BaHCl (P4/nmm): calculated and measured properties

Volume: calculated: PET-MAD-S 1.6 (machine-learned potential) 23.24 Å³/atom; PBEsol 22.2 Å³/atom; PET-OMat-S (machine-learned potential) 23.91 Å³/atom; r2SCAN 23.36 Å³/atom; r2SCAN+rVV10 22.85 Å³/atom; SCAN+rVV10 22.81 Å³/atom; vdW-DF2 24.65 Å³/atom; HSE06 23.4 Å³/atom; rev-vdW-DF2 22.82 Å³/atom; MACE-MPA-0 (machine-learned potential) 23.65 Å³/atom; PET-OMAD-S (machine-learned potential) 22.36 Å³/atom; PBE 23.7 Å³/atom; RPBE 25.05 Å³/atom; optB88-vdW 23.26 Å³/atom | measured: 23.32 Å³/atom (diffraction); 23.29 Å³/atom (diffraction)